{"compound": "Cu₂Fe₃Co₃", "space_group": "Cmmm", "method": "r²SCAN", "net magnetic moment μ [μB/atom]": 1.76}
{"compound": "Re₄TaTi", "space_group": "F-43m", "method": "SOGGA", "E_f [eV atom⁻¹]": -0.10}
{"compound": "HfSnSe4", "space_group": "P-3m1", "system": "+2% biaxial strain in the (0001) plane", "method": "rev-vdW-DF2", "remark": "without LO-TO splitting", "highest phonon wavenumber at q = 0 (without LO–TO splitting) [cm-1]": 243}
{"compound": "TaCoSe5", "space_group": "Cmcm", "method": "rVV10", "E_f [eV atom⁻¹]": -0.41}
{"compound": "Sn₂MgBaO₆", "space_group": "R3", "method": "HSE", "E_f [eV atom⁻¹]": -2.14}
{"compound": "TiOF", "space_group": "P4₁2₁2", "method": "GGA-PBEsol", "net magnetic moment μ [μB/atom]": 0.32}
{"compound": "Au₂MnLi", "space_group": "Fm-3m", "system": "parallel magnetic moments", "method": "GGA-PBEsol", "V/N [Å3/atom]": 15.0}
{"compound": "ZnO", "space_group": "I4/m", "method": "PET-OMAD-S (machine-learned potential)", "V/N [Å3/atom]": 14.0, "measured": "ZnO (P63mc): volume 11.90 Å³/atom (298 K, diffraction)"}
{"compound": "Cu₃Ni₂", "space_group": "Immm", "system": "-1% (100) biaxial strain", "method": "MEAM (force field)", "ΔE vs. the undeformed cell [meV per atom]": 2.120, "average in-plane stress (tensile positive) [GPa]": -2.997}
{"compound": "CdMgS₂", "space_group": "Amm2", "method": "PET-MAD-S 1.6 (machine-learned potential)", "isotropic shear modulus μ (Hill approximation) [GPa]": 13.66, "modulus of elasticity (Hill average) [GPa]": 35.83, "ν (Hill average)": 0.311, "v_L (polycrystal) [km s⁻¹]": 3.872, "v_t (polycrystal) [km s⁻¹]": 2.027, "Debye temperature (elastic) [K]": 230.6}
{"compound": "Ni₂TiSi₆", "space_group": "P-3m1", "system": "-3% (0001) biaxial strain", "method": "rev-vdW-DF2", "DOS within ~0.2 eV of E_F [states/eV per atom]": 0.385}
{"compound": "IrTe₆Br₃", "space_group": "R-3c", "system": "-0.75% uniaxial strain parallel to [0001]", "method": "DFT-LDA", "computed minimum direct energy gap [eV]": 1.140}
{"compound": "MoCuSe₄", "space_group": "P1", "system": "P1 ordered phase, 67% dissimilar pairs", "method": "GGA-PBEsol", "remark": "doubtful: a label or description may not fit the structure that was computed", "V/N [Å3/atom]": 19.4}
{"compound": "CdPb3SSe3", "space_group": "Imm2", "system": "Imm2 order with 50% unlike pairs", "method": "M06", "50th-percentile optical transition energy [eV]": 3.958}
{"compound": "HfTiMn2Cu8Ga4", "space_group": "I4/mmm", "method": "PET-OMat-S (machine-learned potential)", "V/N [Å3/atom]": 13.8}
{"compound": "ZnCu₂GeTe₄", "space_group": "I-4", "system": "+0.5% uniaxial strain parallel to [001]", "method": "optPBE-vdW", "V/N [Å3/atom]": 28.7}